Calculations on PdMoF6 (space group R-3) (element: Li) with r2SCAN+U yield a mean binding energy of lithium atoms occupying interstitial voids of 3.64 eV per atom, an average Li insertion potential vs. Li metal of 3.64 V, a volume expansion upon Li insertion of 5.2 %, a number of Li atoms inserted per formula unit of 1 and an energy of the Li-filled structure relative to competing phases of 108 meV atom⁻¹.
Calculations on MoBO4 (space group I4_1/amd) with r2SCAN yield a largest atomic magnetic moment of 0.51 μ_B, a magnetization of 0.00 T and an E(lowest non-FM order) − E(FM) of -77 meV per magnetic atom.
With r2SCAN+rVV10, we obtain for Cs2O (space group Fd-3m) a crystal density of 4.85 g/cc, an energy relative to competing phases of -150 meV atom⁻¹ and a cohesive energy Ec of 2.66 eV per atom. Measurements on Cs2O (R-3m) find a density of 4.65 g/cm³. Measurements on Cs2O (hexagonal, R-3m) find a cohesive energy of 2.4995 eV per atom (0 K).
Calculations on CaAl2S4 (space group I-4) with DD-RSH-CAM yield a calculated bandgap of 5.94 eV. As measured, CaAl2S4 (Fddd) has a band gap of 4.83 eV (single crystal, 13 K, optical absorption).
With r2SCAN+rVV10, we obtain for Rb4CaBr6 (space group R-3c) a formation energy of -2.10 eV per atom.
With r2SCAN, we obtain for Li2Mn3CuP3 (space group P4/nmm) a volume per atom of 15.7 Å^3/atom.
Calculations on RbAlSiO4 (space group Pna21) with r2SCAN yield a volume per atom of 15.3 Å^3/atom.
Calculations on Li4Ga3H12(BH4) (space group Cm) with r2SCAN yield a crystal density of 1.74 g/cc, an energy relative to competing phases of 30 meV atom⁻¹ and a cohesive energy Ec of 2.62 eV per atom.
With r2SCAN, we obtain for TlMn3Te4 (space group P63/mmc) a calculated bandgap of 0.00 eV.
Calculations on LaEuOF3 (space group P4/nmm) with r2SCAN+U, with Eu²⁺ and U = 5 eV yield a lowest-lying empty 4f level position calculated with r2SCAN + Hubbard U of 12.9 eV and a highest filled 4f level in r2SCAN+U of 2.1 eV.
With r2SCAN, we obtain for TaNiIr2 (space group Ama2) a magnetic moment per atom of 0.06 Bohr magnetons per atom.
Calculations on Na2Te (space group Fm-3m) with G0W0 from r2SCAN, before the exciton yield a calculated G0W0 band gap without excitonic effects of 4.02 eV.
With PBE, we obtain for ZrCl2 (space group Pnma) a crystal density of 3.42 g/cc, an energy relative to competing phases of 33 meV atom⁻¹ and a cohesive energy Ec of 4.70 eV per atom.
Calculations on ThPtP (space group P-6m2) with PBEsol yield a calculated bandgap of 0.00 eV.
With r2SCAN+rVV10, we obtain for hexagonal ZnIn2S4 (space group P3m1) a magnetic moment per atom of 0.00 Bohr magnetons per atom.
With PBE, we obtain for Rb3TlO3 (space group C2/m) a magnetic moment per atom of 0.00 Bohr magnetons per atom.